First-principles data

Q: What does r²SCAN give for tetragonal CuGaO4Rh (P4122, tetragonal)?
A: The Cu c-axis RMS displacement at 298 K is 0.149 angstrom, the root mean square atomic displacement (Cu, ⊥ c, 298 K) is 0.074 angstrom, the Ga c-axis RMS displacement at 298 K is 0.070 angstrom, the root mean square atomic displacement (Ga, ⊥ c, 298 K) is 0.066 angstrom, the Rh c-axis RMS displacement at 298 K is 0.059 angstrom and the root mean square atomic displacement (Rh, ⊥ c, 298 K) is 0.054 angstrom.

Q: What does r2SCAN + SOC give for hole carriers in trigonal Mo2S6W (P3m1, trigonal) (remark: The undoped crystal's own electrons and holes change the coefficient by 10 μV/K or more up to 10¹⁸ per cm³ at 900 K, and the second set's often at heavier doping and lower temperature too. Those values hang on the gap, and on giving electrons and holes the same relaxation time. r2SCAN usually makes a gap too narrow. HSE06 gives these bands a gap of 1.45 eV)?
A: The Seebeck coefficient at 900 K and a carrier concentration of 1e+18 cm⁻³ is 514 μV K⁻¹, the Seebeck coefficient at 900 K and a carrier concentration of 1e+19 cm⁻³ is 410 μV K⁻¹, the Seebeck coefficient at 900 K and a carrier concentration of 1e+20 cm⁻³ is 223 μV K⁻¹ and the Seebeck coefficient at 900 K and a carrier concentration of 1e+21 cm⁻³ is 83 μV K⁻¹.

Q: What does r2SCAN+U give for trigonal CrO6TbTe (P-31c, trigonal) (at 600 K)?
A: The κ_L ∥ a (within one 100 nm grain) is 4.5 W m⁻¹ K⁻¹, the lattice thermal conductivity along the b axis within a single 100 nm grain is 4.5 W m⁻¹ K⁻¹ and the phonon thermal conductivity in the c direction inside one 100 nm grain is 3.5 W m⁻¹ K⁻¹.

Q: What does r2SCAN + SOC give for electron carriers in monoclinic S2SnSr (Cm, monoclinic) (remark: The undoped crystal's own electrons and holes change the coefficient by 10 μV/K or more up to 10¹⁸ per cm³ at 900 K, and the second set's often at heavier doping and lower temperature too. Those values hang on the gap, and on giving electrons and holes the same relaxation time. r2SCAN usually makes a gap too narrow. HSE06 gives these bands a gap of 0.82 eV)?
A: The maximum PF/τ at 900 K with a Seebeck coefficient of at least 100 μV/K in magnitude is 28 ×10¹⁰ W/(m K² s).

Q: What does r2SCAN+U and HSE06 give for monoclinic Ca3CoNb2O9 (P21/c, monoclinic)?
A: The highest polar longitudinal optical phonon frequency is 798 1/cm.

Task: estimate the r²SCAN result for NiSi (Pmmn) (remark: without LO-TO splitting).
Answer: highest-frequency Γ mode without LO–TO splitting 420 1/cm
Experimentally, NiSi (Pnma) has a highest zone-centre phonon of 398 cm⁻¹ (film, Raman scattering at room temperature).

Q: What does r2SCAN+rVV10 and r2SCAN give for tetragonal AlInSe4Zn (I-4, tetragonal)?
A: The wavenumber ν̃ of the most intense IR line is 335 1/cm, the IR intensity of the most intense mode is 681 km/mol, the summed IR intensity ΣI_IR is 1642 km/mol and the highest polar longitudinal optical phonon frequency is 401 1/cm.

Q: What does r²SCAN give for Ta2RuPtSn2 (I-42d)?
A: The Ta c-axis RMS displacement at 298 K is 0.057 angstrom, the root mean square atomic displacement (Ta, ⊥ c, 298 K) is 0.058 angstrom, the Ru c-axis RMS displacement at 298 K is 0.057 angstrom, the root mean square atomic displacement (Ru, ⊥ c, 298 K) is 0.058 angstrom, the Pt c-axis RMS displacement at 298 K is 0.060 angstrom and the root mean square atomic displacement (Pt, ⊥ c, 298 K) is 0.060 angstrom.